{"formula": "trigonal Cs3Bi3O8", "sg": "P-3m1, trigonal", "xc": "r2SCAN+D3", "theoretical band gap [eV]": 0.75}
{"formula": "CsMnF4", "sg": "P4/mbm", "xc": "r²SCAN", "remark": "the magnetic order is undecided", "largest atomic moment [μB]": 3.25, "magnetisation [T]": 0.46, "lead of parallel spins over the best other order [meV per magnetic atom]": 0.0, "experimental value": "CsMnF4 (phase not stated): ordered moment 4.04 μB (powder, for Mn, neutron diffraction)"}
{"formula": "tetragonal Sc4MgAl8", "sg": "I4/m, tetragonal", "xc": "r²SCAN", "density [g/cm³]": 2.90, "energy above competing phases [meV/atom]": 162, "cohesive energy [eV/atom]": 3.91, "states at Fermi level [per eV per atom]": 0.55}
{"formula": "tetragonal Cs2CuFeBr6", "sg": "I4/mmm, tetragonal", "xc": "r2SCAN+rVV10", "net magnetic moment [μB/atom]": 0.00}
{"formula": "trigonal LiCuMgS2", "sg": "P3m1, trigonal", "xc": "r2SCANh", "theoretical least direct gap [eV]": 2.74, "density [g/cm³]": 3.40, "energy above competing phases [meV/atom]": 26}
{"formula": "Li3Ni2SbO6", "sg": "C2/m", "xc": "GGA-PBE", "volume [Å³/atom]": 9.7, "experimental value": "volume 9.40 Å³/atom (298 K, diffraction)"}
{"formula": "KIrTlH7", "sg": "Cm", "case": "start: HSE06", "xc": "G0W0@HSE06", "least direct gap by G0W0 from HSE06 [eV]": 4.84, "excess of the least direct gap over the band gap by G0W0 from HSE06 [eV]": 0.06}
{"formula": "rhombohedral Mo3S4Br4", "sg": "R3m, rhombohedral", "xc": "r2SCAN+D4", "density [g/cm³]": 4.81, "energy above competing phases [meV/atom]": -12}
{"formula": "L21 Ni2TaAl", "xc": "GGA-PBE", "net magnetic moment [μB/atom]": 0.00}
{"formula": "orthorhombic Li2MnOS", "sg": "I2_12_12_1, orthorhombic", "xc": "a test of r2SCAN's magnetic order (no splitting calculated)", "mean altermagnetic splitting in HSE06 [eV]": 0.000}
{"formula": "spinel CdIn2Se4", "sg": "Fd-3m", "xc": "HSE", "theoretical least direct gap [eV]": 1.21, "density [g/cm³]": 5.85, "experimental value": "CdIn2Se4 (P-42m): density 5.54 g/cm³ (direct experimental density, not x-ray); CdIn2Se4 (α, P-42m): smallest direct gap 1.73 eV (absorption edge)"}
{"formula": "orthorhombic CaPbLu2O5", "sg": "Cmcm, orthorhombic", "xc": "HSE", "theoretical band gap [eV]": 3.95}
{"formula": "rhombohedral CrRu3Si3Te", "sg": "R3, rhombohedral", "xc": "r²SCAN", "shear modulus [GPa]": 54, "Young's modulus [GPa]": 138}
{"formula": "tetragonal LiReO4", "sg": "I-4, tetragonal", "xc": "optB86b-vdW", "formation energy [eV/atom]": -1.93, "experimental value": "LiReO4 (phase not stated): formation enthalpy -253.4 kcal/mol (298 K)"}
{"formula": "cubic HgZnMoO4", "sg": "F-43m, cubic", "xc": "r²SCAN", "net magnetic moment [μB/atom]": 0.00}
{"formula": "tetragonal BaMnSbF", "sg": "P4/nmm, tetragonal", "xc": "r²SCAN", "shear modulus [GPa]": 26, "Young's modulus [GPa]": 66}
{"formula": "monoclinic CrThF6", "sg": "P2/c, monoclinic", "xc": "r2SCAN+rVV10", "remark": "the magnetic order is undecided", "largest atomic moment [μB]": 3.03, "magnetisation [T]": 0.00, "lead of parallel spins over the best other order [meV per magnetic atom]": 0.0}
{"formula": "Np2F9", "sg": "P422", "xc": "r²SCAN", "formation energy [eV/atom]": -3.67}
{"formula": "orthorhombic YbTaO2N", "sg": "Pnma, orthorhombic", "xc": "r²SCAN", "density [g/cm³]": 10.94, "cohesive energy [eV/atom]": 6.73, "states at Fermi level [per eV per atom]": 0.69}
{"formula": "USiB", "sg": "P63/mmc", "case": "no spin", "xc": "r²SCAN", "volume [Å³/atom]": 14.4}
{"formula": "rutile SnO2", "sg": "P4_2/mnm, tetragonal", "xc": "GGA-PBE", "bulk modulus [GPa]": 172, "experimental value": "bulk modulus 200 GPa (cassiterite, isothermal)"}
{"formula": "rhombohedral RbAgNi2F6", "sg": "R32, rhombohedral", "xc": "r²SCAN", "density [g/cm³]": 5.53, "energy above competing phases [meV/atom]": 16, "cohesive energy [eV/atom]": 4.03}
{"formula": "rhombohedral ordered Mg0.5Zn0.5TiO3", "sg": "R3, rhombohedral", "xc": "HSE", "theoretical band gap [eV]": 5.05}
{"formula": "rhombohedral LiHF2", "sg": "R-3m, rhombohedral", "xc": "r²SCAN", "net magnetic moment [μB/atom]": 0.00}